Compound & Space group & System & lab value & Functional & Remark & Result \\
\hline
Mg3Cd3S4Se2 & P3m1 & - & - & HSE06 & - & calculated smallest valence-to-conduction band gap at the same k-point 2.359 eV; hole conductivity effective mass (directional harmonic mean) 0.519 m_e \\
Na$_{2}$PtS$_{2}$ & Immm & -1.6% strain applied along the [010] axis & - & HSE06 & - & calculated smallest valence-to-conduction band gap at the same k-point 2.721 eV; hole conductivity effective mass (directional harmonic mean) 1.030 m_e; total energy per atom referenced to zero strain 1.460 meV atom⁻¹; uniaxial stress (+ tensile, − compressive) -1.302 GPa \\
InAl$_{5}$As$_{5}$Sb & Cm & +1.6% strain applied along the [010] axis & - & GLLB-SC & - & calculated smallest valence-to-conduction band gap at the same k-point 2.152 eV \\
calcium scandate & Pnma & +3.6% shear, axes [100] and [010] & - & MN12-SX & - & calculated smallest valence-to-conduction band gap at the same k-point 5.474 eV \\
zinc-blende GaN & F-43m & -1.6% uniaxial strain along [110] & unstrained GaN (zincblende, F-43m): band gap = 3.3 eV (extrapolated to 0 K) & LDA & - & calculated smallest valence-to-conduction band gap at the same k-point 1.677 eV \\
CsY$_{2}$TlS$_{4}$ & P$\bar{6}$m2 & same cell size and shape as CsY$_{2}$TlSe$_{4}$ & - & DSH & - & calculated smallest valence-to-conduction band gap at the same k-point 3.835 eV \\
LiBa$_{2}$CuP$_{2}$ & P$\bar{6}$m2 & - & - & PBE0-1/3 & - & calculated smallest valence-to-conduction band gap at the same k-point 2.393 eV \\
rhombohedral KO$_{3}$I & - & - & KO3I (P1): optical gap = 4.02 eV (single crystal, 298 K, optical absorption edge) & HSE06 & - & calculated smallest valence-to-conduction band gap at the same k-point 3.572 eV \\
Se & C2221 & -3% uniaxial strain along [010] & unstrained Se (P3221): smallest direct gap = 1.95 eV (at an unstated temperature) & GW (G0W0@r2SCAN) & - & calculated smallest valence-to-conduction band gap at the same k-point 2.113 eV \\
LiNb$_{13}$O$_{33}$ & C2/m & +0.75% shear, axes [100] and [010] & - & r²SCAN & doubtful: the cells may differ in a second way, such as a distortion that only some of them made, so their differences needn't come from the stated change & calculated smallest valence-to-conduction band gap at the same k-point 2.680 eV \\
SnSiO$_{4}$ & P312 & (0001) plane strained biaxially by -3% & - & HSE06 & - & calculated smallest valence-to-conduction band gap at the same k-point 3.579 eV \\
C$_{2}$H$_{4}$O$_{2}$SSe & Pc & -2% strain applied along the [010] axis & - & r2SCAN+D3(BJ) & - & calculated smallest valence-to-conduction band gap at the same k-point 3.583 eV \\
ZrSnTe$_{4}$ & Cmc2$_{1}$ & +0.75% strain applied along the [010] axis & - & rev-vdW-DF2 & doubtful: the gap is so narrow that the bands may be crossed or inverted & calculated smallest valence-to-conduction band gap at the same k-point 0.143 eV \\
Al$_{3}$GaO$_{4}$ & C2 & (001) plane strained biaxially by -2% & - & MS2 & - & calculated smallest valence-to-conduction band gap at the same k-point 2.897 eV \\
carbon dioxide & P4$_{2}$/mnm & at 4 GPa & - & evGW0@r2SCAN & - & calculated smallest valence-to-conduction band gap at the same k-point 11.77 eV \\
AsOF & Pnma & - & - & HSE06+D3(BJ) & - & calculated smallest valence-to-conduction band gap at the same k-point 5.664 eV; E − E(P21) 48.78 meV atom⁻¹ \\
Ba$_{2}$ZnS$_{3}$ & Pnma & - & band gap = 3.18 eV (powder, optical absorption spectrum) & vdW-DF2 & - & calculated smallest valence-to-conduction band gap at the same k-point 2.065 eV \\
epsilon-tellurium tetraiodide & - & ε$_{biax}$ = +2.4% in the (001) plane, all other strains zero & - & HSEsol & doubtful: the step to a band edge, which was taken from another method's bands, may not hold here & calculated smallest valence-to-conduction band gap at the same k-point 2.607 eV \\
GaAl$_{2}$Sb$_{3}$ & P3m1 & - & - & HSE12 & - & calculated smallest valence-to-conduction band gap at the same k-point 1.517 eV \\
MgHgTe$_{2}$ & Pmn2$_{1}$ & -1.5% strain applied along the [010] axis & - & HSE06 & - & calculated smallest valence-to-conduction band gap at the same k-point 1.343 eV; hole conductivity effective mass (directional harmonic mean) 0.407 m_e; total energy per atom referenced to zero strain 0.983 meV atom⁻¹; uniaxial stress (+ tensile, − compressive) -0.607 GPa \\
BaAu$_{2}$F$_{12}$ & P$\bar{4}$m2 & - & - & PBEsol+D3(BJ) & - & calculated smallest valence-to-conduction band gap at the same k-point 2.045 eV \\
Sr3GeO & Pnma & +0.75% biaxial strain in the (001) plane & - & HSE06 & - & calculated smallest valence-to-conduction band gap at the same k-point 0.874 eV \\
CsGeS$_{3}$ & P$\bar{1}$ & same cell size and shape as CsSnS$_{3}$ & - & PBE0 & - & calculated smallest valence-to-conduction band gap at the same k-point 3.289 eV \\
Mg$_{3}$ZnPb$_{2}$S$_{4}$Se$_{2}$ & P1 & - & - & evGW0@r2SCAN & - & calculated smallest valence-to-conduction band gap at the same k-point 3.006 eV \\